Calculated properties

With r²SCAN, we obtain for Y5Bi3 in Pnma a largest site-resolved magnetic moment of 0.17 μ_B, a volume magnetization μ_0M of 0.00 T, a Fermi-level spin polarization magnitude of 0.00 % and a magnetic energy difference ΔE = E_other − E_FM (lowest-energy other order) of -6 meV per magnetic atom.
Calculations on A-site-ordered perovskite SrCu3Sn4O12 with HSE (remark: the magnetic order is undecided) yield a largest site-resolved magnetic moment of 0.75 μ_B, a volume magnetization μ_0M of 0.15 T and a magnetic energy difference ΔE = E_other − E_FM (lowest-energy other order) of 0.0 meV per magnetic atom.
With r²SCAN, we obtain for Sc17TiIr6O36 in No. 1 (remark: the magnetic order is undecided) a largest site-resolved magnetic moment of 0.63 μ_B, a volume magnetization μ_0M of 0.02 T and a magnetic energy difference ΔE = E_other − E_FM (lowest-energy other order) of 0.0 meV per magnetic atom.
Calculations on NaNd2OsO6 in No. 14 with r²SCAN+rVV10 (remark: 4f moments left out) yield a largest site-resolved magnetic moment of 1.37 μ_B, a volume magnetization μ_0M of 0.00 T and a magnetic energy difference ΔE = E_other − E_FM (lowest-energy other order) of -13 meV per magnetic atom. Measurements on it find an ordered moment of 1.6 μB (double perovskite, for Nd, neutron powder diffraction).